Simulation summary

Task: estimate the HSE06 result for MoCs$_{2}$F$_{5}$ [P4/mmm, #123] (+1.5% biaxial strain parallel to (001), zero out-of-plane strain) (remark: not the ground state; without LO-TO splitting).
Answer: top optical phonon 504 cm-1

Q: What does PET-MAD-S 1.6 (machine-learned potential) give for Au$_{3}$YGe [P4mm, #99] (remark: without LO-TO splitting)?
A: The top optical phonon is 246 cm-1.

Task: estimate the r2SCAN result for AlSiCN [P3m1, #156] ((0001) biaxial strain, ε = -1.2%) (remark: without LO-TO splitting).
Answer: top optical phonon 829 cm-1

Task: estimate the HSE06 result for PtRh$_{2}$Ru [I$\bar{4}$m2, #119] (+1.5% [001] uniaxial strain, lateral dimensions fixed) (remark: without LO-TO splitting).
Answer: top optical phonon 209 cm-1

Q: What does PBEsol give for Cd5SSeTe3 [R3m] (remark: without LO-TO splitting)?
A: The top optical phonon is 268 cm-1.

Q: What does SG4 give for Li$_{2}$Te [P6$_{3}$/mmc, #194] (remark: without LO-TO splitting)?
A: The top optical phonon is 482 cm-1.

Q: What does EAM (force field) give for L10 CuAu [P4/mmm, #123] (remark: without LO-TO splitting)?
A: The top optical phonon is 196 cm-1.

Q: What does PBEsol give for MoScN$_{3}$ [Ama2, #40] ((100) biaxial strain, ε = +1.5%) (remark: without LO-TO splitting)?
A: The top optical phonon is 895 cm-1.

Q: What does PET-OMat-S (machine-learned potential) give for MgYSn2 [P4/mmm] (+1.5% shear strain between [001] and [110]) (remark: without LO-TO splitting)?
A: The top optical phonon is 203 cm-1.

Task: estimate the HISS result for Hf$_{2}$Ge [I4/mcm, #140] ((001) biaxial strain, ε = -2%) (remark: without LO-TO splitting).
Answer: top optical phonon 258 cm-1

Q: What does PBEsol give for Cu$_{5}$Ge [R32, #155] (remark: without LO-TO splitting)?
A: The top optical phonon is 249 cm-1.

Q: What does r2SCAN give for InTa$_{3}$ [P4/mmm, #123] ((100) biaxial strain, ε = -1.2%) (remark: without LO-TO splitting)?
A: The top optical phonon is 187 cm-1.

Task: estimate the PBEsol result for Al$_{3}$Ga$_{2}$Ta [P$\bar{4}$m2, #115] (lattice parameters set to HfGa$_{2}$Al$_{3}$ values) (remark: without LO-TO splitting).
Answer: top optical phonon 312 cm-1

Task: estimate the PBEsol result for scheelite-type BaWO4 [I41/a] (started as C2/c) (remark: without LO-TO splitting).
Answer: top optical phonon 917 cm-1
Experiment gives it a highest zone-centre phonon of 926 cm⁻¹ (scheelite, single crystal, 300 K, Raman scattering).

Q: What does PBEsol give for Pb$_{3}$Cd$_{2}$BaS$_{6}$ [C2/m, #12] (remark: without LO-TO splitting)?
A: The top optical phonon is 267 cm-1.

Task: estimate the r2SCAN result for CoRh$_{3}$Ca$_{2}$ [R$\bar{3}$m, #166] (remark: without LO-TO splitting).
Answer: top optical phonon 258 cm-1

Q: What does r2SCAN give for GaNaRb$_{2}$I$_{4}$ [P2/m, #10] (at a pressure of 2 GPa) (remark: without LO-TO splitting)?
A: The top optical phonon is 146 cm-1.

Q: What does PET-OMAD-S+D3(BJ) (machine-learned potential) give for Mg2SeBr2 [P-3m1] (remark: without LO-TO splitting)?
A: The top optical phonon is 335 cm-1.

Q: What does PBEsol give for MgP$_{4}$ [P2$_{1}$/c, #14] (at a pressure of 10 GPa) (remark: without LO-TO splitting)?
A: The top optical phonon is 518 cm-1.

Task: estimate the MACE-MPA-0 (machine-learned potential) result for SnCaO$_{3}$ [R$\bar{3}$, #148] (remark: without LO-TO splitting).
Answer: top optical phonon 582 cm-1

Q: What does PBEsol give for NaCl-type InP (+1% biaxial strain parallel to (110), zero out-of-plane strain) (remark: without LO-TO splitting)?
A: The top optical phonon is 167 cm-1.
Measurements on unstrained InP (zincblende, F-43m) find a highest zone-centre phonon of 308.2 cm⁻¹ (4.2 K, quoted from earlier work).

Q: What does PET-MAD-S 1.6 (machine-learned potential) give for In6PAs4Sb [P3m1] (remark: without LO-TO splitting)?
A: The top optical phonon is 302 cm-1.

Q: What does r2SCAN give for Co$_{3}$YB$_{2}$ [P6/mmm, #191] (at a pressure of 5 GPa) (remark: without LO-TO splitting)?
A: The top optical phonon is 627 cm-1.

Task: estimate the MACE-MPA-0+D3(BJ) (machine-learned potential) result for SiH$_{3}$Br [Cmc2$_{1}$, #36] (at a pressure of 2 GPa) (remark: without LO-TO splitting).
Answer: top optical phonon 2208 cm-1